Computed values

r²SCAN predicts that the (110) BiScSe surface in P4/nmm, tetragonal (8.1 Å thick) has a vacuum work function of 3.8 eV.
HISS predicts that NbInO4 in C2/m, monoclinic has a calculated energy gap of 5.9 eV.
Hartree-Fock gives the point defect Sb_As (site 1 of 3) in Al6PAs5 in C222, orthorhombic (substitution level 1/10) a calculated largest eigenvalue gap in the neighborhood of the Fermi level of 7.220 eV and a calculated electronic gap between occupied and empty levels of 7.220 eV.
GGA-PBEsol gives the (101) ScLa4 surface in I4/mmm, tetragonal (10.7 Å thick) a vacuum work function of 2.9 eV.
r²SCAN predicts that a neutral S vacancy (site 5 of 5) in Cd5Zn3S7Te in Cm (32-atom cell, from the pure elements) has a formation energy of 2.9 eV.
HSE predicts that the point defect Hg_Zn (4-fold site) in ZnCrSF5 in P1, triclinic (substitution level 1/4) has a calculated largest eigenvalue gap in the neighborhood of the Fermi level of 2.801 eV, a calculated electronic gap between occupied and empty levels of 2.801 eV, a total magnetization of the cell of 12 Bohr magnetons and a largest local magnetic moment (spin contribution) of 2.576 Bohr magnetons.
rev-vdW-DF2 gives Mo3S2Se4 in Cm, monoclinic a hole eff. mass (directional harmonic avg.) of 0.898 m₀.
r²SCAN gives VPtGa in I4mm a length of lattice vector a of 2.772 Å, a c lattice constant of 11.04 Å, a crystallographic density Dx of 12.36 g/cm3, a mean nearest-neighbour distance of 2.668 Å and a minimum distance between any two atoms of 2.657 Å.
r²SCAN gives a neutral Mg vacancy (next to 12 Mg) in Mg14YSn in P-6m2 (32-atom cell, from the pure elements) a formation energy of 1.2 eV.
r²SCAN predicts that the (100) AuNaO2 surface in Cmcm, orthorhombic (5.4 Å thick) has a specific surface energy of 0.3 J/m2.
r²SCAN predicts that the point defect V_Nb^0 in Ga6NbTi in P4/mmm, tetragonal (32-atom supercell, elemental reference states) has a formation energy of 1.8 eV.
SCAN+rVV10 gives BiBr3 in R-3, rhombohedral an average volume per atom of 35 Å³ per atom. As measured, BiBr3 (C2/m) has a volume of 36.37 Å³/atom (diffraction).